GGA-PBEsol gives Sn2Ge2SeSTe2 (#6) (superlattice, 1/1 stacking) a calculated E_gap of 0.27 eV.
GLLB-SC gives Zn2SeS (#156) (superlattice, 2/2 stacking) a hole effective mass mh* harmonically averaged over directions of 0.391 mₑ.
GGA-PBE predicts that cubic perovskite RbMgF3 (#221) has a mean atomic volume of 14.0 Å³/atom.
rev-vdW-DF2 predicts that a sheet of TaS2 (bilayer, 0° twist, S atop S) has a work function Φ of 6.13 eV.
rVV10 predicts that a sheet of WSeTe (2L, θ = 0°, Se-over-hollow registry) (remark: doubtful) has a valence band maximum below the vacuum level of 4.12 eV.
r²SCAN gives ZrHfN2 (#12) an electronic DOS in a window of about ±0.4 eV centered on the Fermi energy of 0.302 states/eV per atom.
PBE+D3(BJ) predicts that a sheet of GaSe has an electron affinity (EA) of 3.79 eV.
GGA-PBE predicts that Al2Ru4NbTi (#123) (superlattice, 2/2 stacking) has a mean atomic volume of 14.5 Å³/atom.
MACE-MPA-0 (machine-learned potential) gives VNbTaC2 (#160) a mean atomic volume of 12.1 Å³/atom.
EAM (force field) predicts that PdCuNi2Co2 (#156) (superlattice, 1/1 stacking) has a K0 of 155 GPa.
r²SCAN predicts that CdHgO2 (P4/mmm) (1 + 1 superlattice) has a mean atomic volume of 13.9 Å³/atom. In experiments on CdHgO2 (C2/m), the volume is 15.04 Å³/atom (diffraction).
GGA-PBEsol gives Ga3Al3P2As2Sb2 (#6) (superlattice, 1/1 stacking) a hole effective mass mh* harmonically averaged over directions of 0.182 mₑ.
r²SCAN gives a sheet of ZrS2 an electron affinity (EA) of 5.30 eV.
EAM (force field) gives Cu2NiCo (#99) a shear modulus (VRH average) of 64.05 GPa, an E_Hill of 166.2 GPa, a c11 of 251.9 GPa, a c12 of 53.37 GPa, a c13 of 111.7 GPa and a c33 of 177.6 GPa.
HSEsol predicts that a sheet of BiSbSe2Te (two monolayers in the same orientation, selenium above antimony) (remark: doubtful) has an electron affinity (EA) of 4.67 eV.
PET-OMAD-S (machine-learned potential) gives SnZrS3Te (#1) (superlattice, 1/1 stacking) a mean atomic volume of 30.1 Å³/atom.